Computed values

- NiCuZn2 (P4/mmm): r2SCAN density 8.73 g/cm³, energy relative to the most stable decomposition products 9 meV per atom, cohesive energy Ec 3.05 eV/atom, DOS at EF 0.40 per eV per atom
- CrSiF6 (P-1): r2SCAN+U+rVV10 formation enthalpy -3.2 eV/atom
- GeAs2Te4 (P63mc): HSE06 calculated E_gap 0.4 eV
- chalcopyrite GaLiTe2 (I-42d): r2SCAN+rVV10 formation enthalpy -0.7 eV/atom
- Mn4Pd2Ge3 (Amm2): r2SCAN total magnetic moment per atom 0.9 μB/atom
- Au2Pt7Mn3 (C2221), (010) face: r2SCAN surface formation energy 1.6 J/m²
- GaZn8LiSe2S8 (P21), (001) face: r2SCAN ionisation energy I at the semilocal level 5.89 eV, semilocal electron affinity χ = E_vac − EC 3.63 eV
- W3B (Cmcm): r2SCAN modulus of rigidity (G) 139 GPa, tensile modulus 365 GPa
- GdHg11PSe4S7 (Pc): HSE06 calculated E_gap 1.1 eV
- PtNiBa2O6 (P21/m), face: (1 1 1): r2SCAN surface energy of the most stable (111) termination 1.21 J/m²
- LiZn6Mo16TcO56 (P1): HSE06 calculated E_gap 2.4 eV
- MgMn2GaSiTe6 (P31c): r2SCAN bulk modulus 40 GPa
- WMg2O6 (C2/c): r2SCAN+U calculated direct band gap 1.58 eV
- Ru2Si (P-62m): r2SCAN degree of current spin polarization (negative when minority-spin dominated) 14 %, ωp,min over all directions 1.99 eV, ħω_p (largest principal component) 2.95 eV, ρλ product 21.9 10⁻¹⁶ Ω m², resistivity times electron mean free path along the axis where the product is smallest 13.9 10⁻¹⁶ Ω m², resistivity times electron mean free path along the axis where the product is largest 30.9 10⁻¹⁶ Ω m²
- Sn3Y2S6 (C2/m), neutral S vacancy defect (Vac_S): HSE06+D3 change in net magnetic moment per vacancy 0.00 μB
- VZrSi (I4/mmm): r2SCAN density 5.73 g/cm³, energy relative to the most stable decomposition products 13 meV per atom, cohesive energy Ec 5.81 eV/atom, DOS at EF 0.42 per eV per atom
- Ga4Ba3O9 (P-1): HSE06 total magnetic moment per atom 0.0 μB/atom
- Sr7CuTa4V4O24 (P1): r2SCAN+U modulus of rigidity (G) 95 GPa, tensile modulus 237 GPa
- Al2CuRh (Fm-3m), (111) face: r2SCAN vacuum work function 4.3 eV
- NbHfC2 (P4/nmm): r2SCAN calculated E_gap 0.0 eV
- Ni2Tb2Li (P4/mbm), (110) face: RPBE RPBE molecular adsorption energy of N2 -1.10 eV
- Ba2Cu2SO4Se2 (C2): r2SCAN total magnetic moment per atom 0.0 μB/atom
- Ca3WO6 (P21/c): r2SCAN+rVV10 volume per atom 13 Å³/atom; vs experimental value: volume = 12.91 Å³/atom (diffraction)
- ordered CuAlTe1.5S0.5 (C2): r2SCAN+rVV10 calculated E_gap 1.4 eV